Calculated properties

According to full matrix elements in PBEsol, on HSE06's bands, NaNbS2 (P63/mmc, No. 194) (carriers: electrons) has an electron mobility from full matrix elements of 130 cm²/(V s).
According to r2SCAN+rVV10, Rb3Ga4SbBr12 (I23, No. 197) has a magnetic moment of 0.00 μB/atom.
According to r2SCAN meta-GGA, SrAg4Cd (P-6m2, No. 187) has a root-mean-square Fermi velocity of 8.94 10⁵ m/s.
At the r2SCAN meta-GGA level, LiHf6Be22 (Fm-3m, No. 225) shows a theoretical band gap of 0.00 eV.
According to phonons alone in r2SCAN, at 300 K, Sc3SnC (Pm-3m, No. 221) has a mean free path of electrons at 300 K of 8.0 nm.
According to G₀W₀@r2SCAN, Si7AsH7 (P1) has a theoretical excess of the least direct gap over the band gap by G0W0, before the exciton of 0.00 eV.
According to r2SCAN meta-GGA, NbNiSn (P63mc, No. 186) has a volume of 16.9 Å³/atom.
According to r2SCAN+rVV10, gallium(III) sulfide (Ga2S3) (R3m, No. 160) (remark: without LO-TO splitting) has a highest zone-center phonon of 430 cm-1. Measurements on Ga2S3 (Cc) find a highest zone-centre phonon of 411 cm⁻¹ (powder, infrared spectroscopy).
At the r2SCAN meta-GGA level, Hf3AuN (Pm-3m, No. 221) shows a density of 14.70 g/cm³, a cohesive energy of 6.47 eV/atom and a states at Fermi level of 0.473 per eV per atom.
At the r2SCAN+rVV10 level, NaBiSn2Te4 (P2/m, No. 10) shows a magnetic moment of 0.00 μB/atom.
At the r2SCAN meta-GGA level, monoclinic ScOF (P21/c) shows a density-of-states mass of the electrons of 3.49 mₑ, an electron mass in the lightest direction of 2.58 mₑ, an electron mass in the heaviest direction of 4.94 mₑ, an electrons' distance to the next band at their edge of 0.23 eV, a density-of-states mass of the holes of 8.42 mₑ and a hole mass in the lightest direction of 0.77 mₑ.
At the r2SCAN meta-GGA level, Mg2OsH6 (Fm-3m, No. 225) shows a volume of 8.2 Å³/atom.